First-principles data

## Nb₂Ta₄Ca₃O₁₂ (#35)
r2SCAN results
shear modulus: 92 GPa
Young's modulus: 234 GPa

## Gd2CF2 (P-3m1)
r2SCAN results
bulk modulus: 119 GPa

## Tl₃BSe₃ (#176)
HSE06 results
volume: 47.0 Å³/atom
lab value: Tl3BSe3 (P21/m): volume = 27.18 Å³/atom (diffraction)

## Nd₅CaP₂S₄ (#12)
r2SCAN results
shear modulus: 52 GPa
Young's modulus: 128 GPa

## alpha-aluminum oxide (#167), temperature: 600
r2SCAN results
lattice thermal conductivity in its best direction at 600 K by the Boltzmann equation in r2SCAN: 16.61 W/(m K)
mean lattice thermal conductivity with one isotope of each element at 600 K by the Boltzmann equation in r2SCAN: 15.86 W/(m K)
share of the heat-carrying phonons' scattering that is by four-phonon collisions at 600 K by the Boltzmann equation in r2SCAN: 7.0 %
free path beyond which half of the heat is carried at 600 K by the Boltzmann equation in r2SCAN: 15.2 nm
lattice thermal conductivity along a at 600 K by the Boltzmann equation in r2SCAN: 15.47 W/(m K)
lattice thermal conductivity along b at 600 K by the Boltzmann equation in r2SCAN: 15.47 W/(m K)

## YBiO3 (Pnma)
HSE06+D3 results
net magnetic moment: 0.00 μB/atom

## In2GaSiSe3 (P-3m1)
HSE06+D3 results
volume: 25.5 Å³/atom

## AlGaHgSiAs₄ (#7)
r²SCAN+rVV10 results
shear modulus: 40 GPa
Young's modulus: 102 GPa

## CuSc₂N (#166)
r2SCAN results
density: 4.70 g/cm³
energy above competing phases: 223 meV/atom
cohesive energy: 5.19 eV/atom
states at Fermi level: 0.61 per eV per atom

## TiCu₂O₄ (#88)
r²SCAN+U results
bulk modulus: 205 GPa

## NbYN₂ (#166)
r2SCAN results
density: 7.10 g/cm³
energy above competing phases: 89 meV/atom
cohesive energy: 6.59 eV/atom
states at Fermi level: 0.37 per eV per atom

## sodium niobate (#26), (100) facet
r2SCAN results
surface energy: 0.85 J/m2

## TlAgZn2As2S6 (I-42m)
HSE06 results
theoretical band gap: 2.18 eV

## FeNbO4 (P21/c), (011) surface
r²SCAN+U results
ionization energy: 7.64 eV

## Gd2FeIrB4 (P21/m), (101) surface
r²SCAN+rVV10 results
surface energy: 1.84 J/m2

## ordered Sn₀.₁Ge₀.₅Si₀.₄ (#82), temperature: 300
Boltzmann equation in the hybrid HSE06 results
mean lattice thermal conductivity at 300 K by the Boltzmann equation in HSE06: 39.69 W/(m K)
lattice thermal conductivity in its worst direction at 300 K by the Boltzmann equation in HSE06: 39.06 W/(m K)
ratio of the best direction's lattice thermal conductivity to the worst's at 300 K by the Boltzmann equation in HSE06: 1.02
mean width of the phonons, as a share of their frequency, at 300 K by the Boltzmann equation in HSE06: 0.24 %
share of the lattice thermal conductivity that is tunnelling between modes at 300 K by the Boltzmann equation in HSE06: 0.26 %